| Crystal | Space group | Case | Method | Remark | Result | expt. |
|---|---|---|---|---|---|---|
| cubic GeSiO3 | #221 | at the lattice parameters of GeTiO3 | HSE06+BSE | - | R at 589 nm 21.69 %; real part of the complex refractive index at 589 nm 2.743 | - |
| monoclinic C6H10O6 | #5 | 6 GPa | rVV10 | - | directional harmonic mean hole mass ⟨1/m_h*⟩⁻¹ 1.867 m0 | - |
| tetragonal dimolybdenum phosphide (Mo2P) | #140 | at the lattice parameters of Mo2B | SG4 | - | N(E) within ~0.2 eV of E_F 0.590 states/eV per atom | - |
| InSc4N5 | I4/m | - | DFT-r2SCAN | - | electron band mass 0.52 m0 | - |
| L12 Fe3Ga | - | uniaxial strain ε = -1% along [110] | MACE-MPA-0 (machine-learned potential) | - | V/N 12.2 Å3/atom | unstrained Fe3Ga (Pm-3m): volume = 12.45 Å³/atom (diffraction) |
| RuCo6Ag3 | P3m1 | - | DFT-HSE06 | doubtful | formation enthalpy 0.07 eV per atom | - |
| tetragonal Ta2FeSi2 | #127 | 8 GPa | DFT-PBEsol | - | computed electronic band gap 0.00 eV | - |
| rhombohedral SbScSeTe2 | #160 | - | DFT (LDA) | - | computed electronic band gap 0.00 eV | - |
| tetragonal NiPtCu6 | #123 | - | EAM (force field) | - | bulk modulus B 150 GPa | - |
| tetragonal CuFeSb | #129 | - | DFT-PBEsol | - | formation enthalpy 0.01 eV per atom | - |
| trigonal Ca2ZnO3 | #164 | - | DFT-PBEsol | - | Debye temperature (elastic) 478.5 K | - |
| InBiS2 | C2/c | - | MACE-MPA-0 (machine-learned potential) | - | bulk modulus B 61 GPa | - |
| monoclinic sodium nickelate | - | -1.5% equibiaxial strain in (001) | DFT-r2SCAN | - | maximum first-shell Na–neighbour separation r_max 2.326 Å; (001) out-of-plane strain 0.965 % | - |
| orthorhombic HfTaW6S12Se4 | #44 | 1 GPa | r2SCAN+D3(BJ) | - | maximum first-shell Se–neighbour separation r_max 2.593 Å; (V − V_0)/V_0 -2.087 % | - |
| tetragonal CaVO2H | #123 | - | DFT-HSE06 | - | ρ_calc 3.895 g/cm3; mean nearest-neighbour distance 2.000 Å; lattice parameter a 3.887 Å; c 3.499 Å; mean bond length between the Ca site and its 12 nearest neighbours 2.660 Å | - |
| hexagonal Fe6InGaB | #174 | ferromagnetic order | DFT-PBEsol | - | formation enthalpy -0.05 eV per atom | - |